β-dimagnesium silicide
functional: r2SCANh
formation energy from the elements: -0.21 eV atom⁻¹
expt.: formation enthalpy = -67 kJ/mol, or -0.23 eV/atom

sodium calcium vanadium selenide (NaCaV2Se4) (P2/m)
functional: r2SCAN+rVV10
formation energy from the elements: -1.39 eV atom⁻¹